Calculated properties

| formula | space group | system | theory | volume [Å³/atom] | experiment |
|---|---|---|---|---|---|
| MgSiP₂ (magnesium silicon diphosphide) | Pna2₁ | - | PBE+D3(BJ) | 21 | MgSiP2 (I-42d): volume 20.65 Å³/atom (diffraction) |
| WReO₆ | P4/mmm | at 10 GPa | vdW-DF-cx | 13 | - |
| CoSO₄ (cobaltous sulfate) | Cmcm | -1.2% biaxial strain in the (100) plane | DFT (r2SCAN) | 11 | unstrained CoSO4 (Pnma): volume 11.45 Å³/atom (diffraction) |
| Ru2NiSi6 | Immm | - | DFT (LDA) | 14 | - |